Computed values

According to PET-OMAD-S (machine-learned potential), Ta3W2Cr3N4 (space group P4mm) ((001) plane strained biaxially by +2.4%) has a cell volume per atom of 11.5 Å³ per atom.
According to PET-OMat-S (machine-learned potential), Pd4Co2Si3 (space group Amm2) has a cell volume per atom of 13.3 Å³ per atom.
When AgMg (Pm-3m) is measured, the volume is 18.00 Å³/atom (diffraction). At the r²SCAN level, B2 AgMg shows a cell volume per atom of 18.0 Å³ per atom.
At the r²SCAN level, Cs2SiCl2F4 (space group I4/mmm) ((110) plane strained biaxially by -0.5%) shows a cell volume per atom of 22.3 Å³ per atom.
At the PBE+D3(BJ) level, Cd2STe (space group P63mc) (P3m1-ordered, unlike-pair fraction 50%) shows a cell volume per atom of 29.2 Å³ per atom.
Measurements on BN (F-43m) find a volume of 5.91 Å³/atom (diffraction). At the LDA level, boron nitride (space group Fmm2) shows a cell volume per atom of 8.8 Å³ per atom.
At the r²SCAN+D3(BJ) level, TiPt3SSe7 (space group Pm) (pressure: 4 GPa) shows a cell volume per atom of 19.5 Å³ per atom.
At the r²SCAN level, Zr2AsN2 (space group I4/mmm) (pressure: 2 GPa) shows a cell volume per atom of 16.2 Å³ per atom.
According to PBE, K2TiMoO6 (space group P4/mmm) (pressure: 5 GPa) has a cell volume per atom of 12.0 Å³ per atom.
At the PET-OMAD-S (machine-learned potential) level, GeSiO4 (space group Cmmm) shows a cell volume per atom of 8.6 Å³ per atom.
At the PET-OMAD-S (machine-learned potential) level, WTiO4 (space group Pnc2) (uniaxially strained by -1.6% along [100]) shows a cell volume per atom of 10.7 Å³ per atom.
According to PBE, Pb2ZrTiO6 (space group P4/mmm) (started as P4/mmm) has a cell volume per atom of 13.6 Å³ per atom.